DFT results

In the lab, unstrained SiS2 (bulk chain structure of edge-sharing tetrahedra, Ibam) shows a highest zone-centre phonon of 630 cm⁻¹ (Raman).
Task: estimate the HSE06+D3 result for CdI2-type SiS2 (P-3m1) (+1% uniaxial strain along [11-20]) (remark: without LO-TO splitting).
Answer: highest optical phonon frequency at Γ 591 cm-1